Simulation summary

Compound & Space group & System & observed & Method & Remark & Result \\
\hline
Ir$_3$Mn & P6$_3$/mmc & - & - & TM & not the ground state & density of states within about 0.4 eV of the Fermi energy 1.050 states/eV per atom; spin polarization near the Fermi level 52.30 %; maximum spin magnetic moment on a single atom 2.624 Bohr magnetons \\
cubic CaO$_3$Ti & - & - & CaO3Ti (Pnma): volume 11.18 Å³/atom (diffraction) & DFT-PBEsol & - & mean atomic volume 11 Å^3/atom \\
BSe & - & 2D sheet, 2L, θ = 180°, Se atop B & - & rVV10 & - & electron affinity (EA) 3.3 eV \\
Co2Ni2In2BiSb & Pm & 1 + 1 superlattice & - & PET-OMat-S (machine-learned potential) & - & E$_{form}$ 0.0 eV/atom \\
MgZrCo4 & F-43m & - & - & PET-OMat-S (machine-learned potential) & - & mean atomic volume 13 Å^3/atom \\
CoCr$_6$Rh & P-4m2 & m/n superlattice, m = 2, n = 2 & - & DFT-PBEsol & - & mean atomic volume 11 Å^3/atom \\
Cu3Ni3Sn2 & P-6m2 & 1 + 1 superlattice & - & DFT (r2SCAN) & - & optical reflectivity at a wavelength of 589 nm 52.96 %; index of refraction n for 589 nm light 2.526; index of refraction n for 193 nm light 1.516; imaginary part of the refractive index at 193 nm 2.115 \\
antiperovskite Ba$_3$OSn & Pm-3m & - & - & r2SCANh & - & computed electronic band gap 0.2 eV \\
MgZnC & F-43m & 1 + 1 superlattice & - & mTASK & - & m$_e$* 0.09 m0 \\
Nb$_2$SSe & Pmm2 & m/n superlattice, m = 1, n = 1 & - & SOGGA & - & bulk elastic modulus 181 GPa \\
Mo$_6$Nb$_4$TaTi & Cmmm & m/n superlattice, m = 1, n = 1 & - & PET-OMat-S (machine-learned potential) & - & isotropic shear modulus μ (Hill approximation) 42.95 GPa; Hill Young's modulus E$_H$ 120.4 GPa; Poisson's ratio (Voigt–Reuss–Hill average) 0.402; polycrystalline P-wave velocity 5.183 km s⁻¹; polycrystalline transverse sound velocity 2.102 km s⁻¹; elastic-constant Debye temperature T$_D$ 277.0 K \\
FeMn$_5$ & Cmmm & - & - & DFT (r2SCAN) & doubtful: the run may have ended in a false, metastable or unconverged electronic or spin state & density of states within about 0.4 eV of the Fermi energy 0.673 states/eV per atom; spin polarization near the Fermi level 2.81 %; maximum spin magnetic moment on a single atom 3.569 Bohr magnetons \\
Au$_4$CuIn & Cmmm & - & - & mBEEF & doubtful: it includes the strain energy of another functional's geometry & E$_{form}$ -0.1 eV/atom \\
RbKCu2C4 & P-4m2 & 1 + 1 superlattice & - & hybrid DFT (HSE06) & - & density 2.512 g/cm^3; average distance from each atom to its closest neighbor 1.897 angstrom; cell parameter a 4.934 angstrom; c 8.140 angstrom; average nearest-neighbor distance around K (CN = 8) 3.182 angstrom; average nearest-neighbor distance around Rb (CN = 8) 3.336 angstrom \\
SrNiPtGe & P2/m & 1 + 1 superlattice & - & DFT (r2SCAN) & - & density of states within about 0.4 eV of the Fermi energy 0.483 states/eV per atom \\
LiTaO2 & P63/mmc & - & - & DFT-PBEsol & - & mean atomic volume 9 Å^3/atom \\